DFT results

crystal  symmetry  case  theory  remark  result  experiment
In₃Pt₂  #164  Mg incorporated on the In sublattice (6-fold site), site fraction 1/18  r2SCAN  -  length of lattice vector a 4.558 Å; lattice parameter c 5.560 Å; average distance from the impurity site to the 6 nearest atoms 2.782 Å; ΔV/V (per-atom volumes) -0.551 %  -
YHfN2  R-3m  -  optB88-vdW  doubtful: it includes the strain energy of another functional's geometry  formation energy from the elements -2.1 eV/atom  -
ordered Ta₀.₅Nb₀.₅C  #160  (112̄0) facet, film 4.6 angstroms in thickness  N12  doubtful: it includes the strain energy of another functional's geometry  surface formation energy 3.6 J/m2  -
Pd₃PtLa₄  #25  In incorporated on the Pd sublattice (site 2 of 3), dopant: In, 16.7%  HSE06  -  mean density of states in a window of roughly ±0.4 eV centred on E_F 0.592 states/eV per atom  -
nickelous oxide  #166  Si incorporated on the O sublattice, site fraction 1/32  AK13  -  net μ_spin per cell 0.001 μB; maximum spin magnetic moment on a single atom 1.529 μB  -
magnesium titanium trioxide  #2  (100) facet, film 10.0 angstroms in thickness  r2SCAN+D3(BJ)  -  surface formation energy 1.0 J/m2  -
GaPd₂SrSi  #129  Sb incorporated on the Si sublattice, site fraction 1/8  PET-OMat-S (machine-learned potential)  -  energy of substitution -0.1 eV  -
CuGa₃Os₄La₂C₂  #107  -  HSEsol+SOC  -  mean density of states in a window of roughly ±0.4 eV centred on E_F 0.229 states/eV per atom  -
Ge5Si3C6  Cm  P substituting for Ge (site 4 of 5), 1 in 15  HSE03  -  mean density of states in a window of roughly ±0.4 eV centred on E_F 0.130 states/eV per atom  -
VFe8Pd3  Pmmm  -  r2SCAN  doubtful  calculated energy gap 0.0 eV  -
titanium trisulphide  #11  Co incorporated on the Ti sublattice, site fraction 1/8  PBEsol+SOC  doubtful: the moment doesn't fit the electron count, so bands are partly filled on this k-mesh  calculated maximum bandgap in the neighbourhood of the Fermi energy 0.309 eV; calculated ε(lowest unoccupied) − ε(highest occupied) 0.000 eV  undoped TiS3 (P21/m): band gap = 0.9 eV (77 K, photocurrent spectroscopy)
AuPt₂Ba₆  #162  neutral Pt vacancy, 27-atom cell, μ_i = μ_i(pure element)  HSE06  doubtful: it includes the strain energy of another functional's geometry  E_f 2.0 eV  -
Hf₂GeN  #194  (112̄0) facet, film 8.0 angstroms in thickness  r2SCAN  -  work function φ 3.5 eV  -
Ga₂In₄Sr₃  #12  -  MACE-MPA-0 (machine-learned potential)  without LO-TO splitting  highest Γ-point phonon frequency 156 1/cm  -
ZrHf₃O  #166  Ti incorporated on the Zr sublattice, site fraction 1/7  r2SCAN+SOC  -  mean density of states in a window of roughly ±0.4 eV centred on E_F 0.685 states/eV per atom  -
Ta₄Zr₂C₅Si  #6  -  optB86b-vdW  -  mean density of states in a window of roughly ±0.4 eV centred on E_F 0.314 states/eV per atom  -